Computed values

- trigonal Hf3CrAl2C2 in P3m1: BEEF-vdW (remark: doubtful: the average over energy may be far from the value at the Fermi level itself, and can even change the other way) density of states within about 0.2 eV of the Fermi level 0.465 states/eV per atom
- monoclinic Cu2ZnSnS3Se in Cc, +2% equibiaxial strain in (001): r²SCAN volume 21 Å³/atom
- hexagonal UCuSn in P6_3/mmc, +3% (0001) biaxial strain, out-of-plane dimension fixed: GGA-PBEsol mean distance to the nearest neighbour 2.818 Å, shortest distance from Cu to its first shell of neighbours 2.818 Å, longest distance from Cu to its first shell of neighbours 3.207 Å
- monoclinic KTiSe2 in C2/c, in the unit cell of RbTiSe2: r²SCAN (remark: doubtful) electron effective mass 1.86 m_e
- trigonal SrSiTaVO8 in P3: mBEEF calculated smallest direct gap 3.410 eV
- orthorhombic MnFePtNi5 in Amm2, under uniaxial strain of +3% in the [100] direction: GGA-PBEsol longest distance from Pt to its first shell of neighbours 2.602 Å, mean transverse strain -0.995 %
- In4AlAs3Sb2 in Imm2: MACE-MPA-0 (machine-learned potential) lowest optical phonon at the zone centre (negative if imaginary) 37.45 cm⁻¹
- monoclinic C3H3IN2O3 in P2_1/m, at 1.5 GPa: HSE06+D3(BJ) calculated smallest direct gap 3.670 eV
- tetragonal Ti5Co4Al in P4/mmm, -2% equibiaxial strain in (110): r²SCAN largest spin moment on one atom 1.261 μB
- orthorhombic In5Ga2P5As2 in Imm2: SevenNet-0+D3(BJ) (machine-learned potential) (remark: without LO-TO splitting) highest zone-center phonon 332 cm-1
- tetragonal Au5AgP in P4/mmm: TASK reflectance at 589 nm 66.56 %, refractive index at 589 nm 2.023, extinction coefficient at 589 nm 3.881, refractive index at 193 nm 1.384, extinction coefficient at 193 nm 1.661
- monoclinic C16H6S6 in C2/c, at 0.5 GPa: rVV10 hole mass (harmonic mean over directions) 1.181 m_e
- tetragonal Sr2HfNiO6 in P4/mmm, P4/mmm chemical order, 33% hetero-pairs: MACE-MPA-0 (machine-learned potential) volume 13 Å³/atom
- monoclinic SnTiBr6 in C2/m: DFT-LDA calculated smallest direct gap 0.566 eV
- Ge3Sn2Se5 in I4/mmm: r²SCAN calculated band gap 0.0 eV [experiment: Sn0.40Ge0.60Se (Pnma): band gap 1.05 eV (nanostructure, diffuse reflectance)]
- 2H-NbS2, under uniaxial strain of -2% in the [11-20] direction: r2SCAN+D3(BJ) density of states within about 0.2 eV of the Fermi level 0.850 states/eV per atom, energy relative to the unstrained cell 4.172 meV/atom, uniaxial stress, positive in tension -3.501 GPa
- Ga2Al8P4Sb5As in C2, +2% biaxial strain in the (001) plane: GGA-PBEsol electron effective mass 0.14 m_e
- orthorhombic Ca4SiGeO8 in Cmmm: GGA-PBEsol volume 11 Å³/atom
- hexagonal GdIn2 in P6/mmm: GGA-PBEsol density of states within about 0.2 eV of the Fermi level 0.668 states/eV per atom, mean Fermi velocity 4.118 10⁵ m/s, spin polarisation near the Fermi level -43.84 %, largest spin moment on one atom 6.830 μB
- orthorhombic GaVO4 in Cmmm: r²SCAN calculated smallest direct gap 0.702 eV
- orthorhombic BaSr2FeO5 in Immm, opposite spins on successive (001) layers: WC density of states within about 0.4 eV of the Fermi level 0.322 states/eV per atom, largest spin moment on one atom 2.387 μB
- trigonal BaCd2P2 in P-3m1, -3% equibiaxial strain in (11-20): r²SCAN strain normal to the (11-20) plane 1.887 %
- InAgS in R-3m: PET-OMat-S (machine-learned potential) volume 26 Å³/atom
- LaBi2O4Cl in P4/mmm, +1% biaxial strain in the (001) plane: PBEsol+D3(BJ)-ATM volume 17 Å³/atom